DFT results

According to HSE06+BSE, B2BrI5 [Pm] (at 6 GPa) has a lowest direct exciton binding energy of 0.518 eV.
At the HSE06+BSE level, TlSbF4 [C2] shows a lowest direct exciton binding energy of 1.270 eV, a lowest dipole-allowed exciton energy of 4.198 eV and a refractive index n at 589 nm with electron-hole interaction of 1.875.
At the HSE06+BSE level, SrO2 [C2/c] ((001) in-plane biaxial strain of -1.5%) shows a lowest direct exciton binding energy of 2.464 eV, a lowest dipole-allowed exciton energy of 4.697 eV and a refractive index n at 589 nm with electron-hole interaction of 1.839.
At the HSE06+BSE level, SrHfO3 [Cmcm] (-1.5% biaxial strain in the (001) plane) shows a lowest direct exciton binding energy of 0.442 eV and a refractive index n at 589 nm with electron-hole interaction of 2.105.
According to HSE06+BSE, LaTaO4 [P2/c] (remark: doubtful) has a lowest direct exciton binding energy of 1.090 eV, a lowest dipole-allowed exciton energy of 5.167 eV and a refractive index n at 589 nm with electron-hole interaction of 2.107.
According to HSE06+BSE, SrTiF6 [R-3m] has a lowest direct exciton binding energy of 2.924 eV, a lowest dipole-allowed exciton energy of 4.477 eV and a refractive index n at 589 nm with electron-hole interaction of 1.663.
At the HSE06+BSE level, Li5H4F [R-3m] shows a lowest direct exciton binding energy of 0.449 eV, a lowest dipole-allowed exciton energy of 4.267 eV and a refractive index n at 589 nm with electron-hole interaction of 2.108.
At the HSE06+BSE level, theta-Al2O3 ([010] axis strained uniaxially by -1.5%) shows a lowest direct exciton binding energy of 0.559 eV, a lowest dipole-allowed exciton energy of 6.401 eV and a refractive index n at 589 nm with electron-hole interaction of 1.771. As measured, unstrained Al2O3 (R-3c) has an exciton binding of 0.13 eV (from a model of the critical points, by vacuum ultraviolet spectroscopy). As measured, unstrained Al2O3 (phase not stated) has a refractive index of 1.768 (single crystal, at 589.3 nm, 300 K).
According to HSE06+BSE, rock-salt CaO [Fm-3m] ((111) in-plane biaxial strain of -1%) has a lowest direct exciton binding energy of 0.501 eV and a refractive index n at 589 nm with electron-hole interaction of 2.058. In the lab, unstrained CaO (Fm-3m) shows a refractive index of 1.838 (free lime in clinker).
According to HSE06+BSE, scheelite-type HfSiO4 [I41/a] has a lowest direct exciton binding energy of 1.014 eV, a lowest dipole-allowed exciton energy of 5.832 eV and a refractive index n at 589 nm with electron-hole interaction of 1.969.
At the HSE06+BSE level, ZnF2 [R-3m] shows a lowest direct exciton binding energy of 1.533 eV and a refractive index n at 589 nm with electron-hole interaction of 1.577. When ZnF2 (rutile, P42/mnm) is measured, the refractive index is 1.497 (single crystal).
At the HSE06+BSE level, CO2 [Pna21] shows a lowest direct exciton binding energy of 1.689 eV, a lowest dipole-allowed exciton energy of 8.737 eV and a refractive index n at 589 nm with electron-hole interaction of 1.810. Experiment gives CO2 (cubic) a refractive index of 1.4 (at 589 nm, solid CO2).
At the HSE06+BSE level, Ba2SF2 [P-3m1] (same cell size and shape as Sr2SF2) shows a lowest direct exciton binding energy of 0.682 eV, a lowest dipole-allowed exciton energy of 3.854 eV and a refractive index n at 589 nm with electron-hole interaction of 2.049.
According to HSE06+BSE, Lu3Cu2AgO6 [C2/m] (remark: doubtful) has a lowest direct exciton binding energy of 0.546 eV and a refractive index n at 589 nm with electron-hole interaction of 2.325.
At the G0W0+BSE level, BeO [Pm-3n] shows a lowest direct exciton binding energy of 0.763 eV, a lowest dipole-allowed exciton energy of 7.573 eV and a refractive index n at 589 nm with electron-hole interaction of 1.628. Experiment gives BeO (P63mc) a refractive index of 1.71 (average index). Experiment gives BeO (wurtzite, P63mc) an exciton binding energy of 175 meV, or 0.175 eV.
According to HSE06+BSE, yavapaiite-type BaGeP2O8 has a lowest direct exciton binding energy of 1.232 eV and a refractive index n at 589 nm with electron-hole interaction of 1.759.
At the HSE06+BSE level, K2MgH3F [Immm] (P = 3 GPa) shows a lowest direct exciton binding energy of 0.812 eV, a lowest dipole-allowed exciton energy of 4.402 eV and a refractive index n at 589 nm with electron-hole interaction of 1.882.
At the HSE06+BSE level, KCuCl2 [I-42d] (+1.5% equibiaxial strain in (001), other strain components zero) shows a lowest direct exciton binding energy of 0.714 eV and a lowest dipole-allowed exciton energy of 2.230 eV.
At the HSE06+BSE level, CsKWO2F4 [Cm] ((001) in-plane biaxial strain of -1.5%) shows a lowest direct exciton binding energy of 3.226 eV.
According to HSE06+BSE, BeLiVO4 [I-4] (+0.75% biaxial strain in the (100) plane) has a lowest direct exciton binding energy of 2.181 eV, a lowest dipole-allowed exciton energy of 3.541 eV and a refractive index n at 589 nm with electron-hole interaction of 1.957.
At the HSE06+BSE level, Fr2AgGaF6 [Fm-3m] shows a lowest direct exciton binding energy of 2.079 eV and a refractive index n at 589 nm with electron-hole interaction of 1.646.
At the HSE06+BSE level, SrZrAs2O8 [C2/m] (P = 8 GPa) shows a lowest direct exciton binding energy of 0.857 eV, a lowest dipole-allowed exciton energy of 4.904 eV and a refractive index n at 589 nm with electron-hole interaction of 1.940.
According to HSE06+BSE, BaYF5 [P4/mmm] (-0.75% biaxial strain in the (001) plane) has a lowest direct exciton binding energy of 1.203 eV and a refractive index n at 589 nm with electron-hole interaction of 1.685.
According to HSE06+BSE, wolframite-type GaTaO4 [P2/c] ([100] axis strained uniaxially by -1%) has a lowest direct exciton binding energy of 0.508 eV and a refractive index n at 589 nm with electron-hole interaction of 2.266.